formula, space group, case, functional, remark, result, measured
TiCoAgCu, P4mm, -, DFT (PBEsol), -, lowest zone-centre optic mode frequency (negative when imaginary) 129.6 cm-1, -
ordered GaI0.5Br0.5, C2/m, -, HSE06+D3(BJ), -, atomic volume 33.5 Å³ per atom, -
CsLiCuAgBr4, C2, -, rSCAN, doubtful: it includes the strain energy of another functional's geometry, mixing energy relative to CsLiCu2Br4 and CsLiAg2Br4 in the I222 structure 1.739 meV atom⁻¹, -
Sn4TiS4Se6, P3m1, +0.75% biaxial strain in the (0001) plane, rVV10, -, atomic volume 25.1 Å³ per atom, -
WP, P-6m2, -, vdW-DF3-opt2, -, N(E) within ~0.4 eV of E_F 0.399 states/eV per atom, -
Hg3S2Te, R3m, -, PET-OMAD-S (machine-learned potential), -, B_0 49 GPa, -
rock-salt CsF, Fm-3m, -0.8% uniaxial strain along [001], r2SCAN meta-GGA, -, atomic volume 27.1 Å³ per atom, unstrained CsF (Fm-3m): volume = 27.11 Å³/atom (diffraction)
YFI2, P63/mmc, -, HSE06+D3, -, calculated band-gap energy 3.60 eV, -
Zn4As2IBr, I-4, -1.6% biaxial strain in the (100) plane, DFT (PBEsol), without LO-TO splitting, highest-frequency Γ mode without LO–TO splitting 296 cm-1, -
LaZrPd2, P4/mmm, -, r2SCAN+SOC, -, formation energy per atom -0.68 eV/atom, -
BaGa2Si2, P-3m1, -, HSE06 hybrid DFT, -, calculated band-gap energy 0.00 eV, -
Mg2Si, Fm-3m, +1% biaxial strain in the (001) plane, HSE06 hybrid DFT, -, calculated density 1.977 g/cm^3; average nearest-neighbor distance 2.756 angstrom; minimum first-shell coordination distance d_min of Mg 2.756 angstrom; longest Mg–neighbour distance in the first coordination sphere 2.756 angstrom; out-of-plane strain normal to (001) -0.373 %, "unstrained Mg2Si (fluorite, Fm-3m): density = 1.94 g/cm³ (293 K)"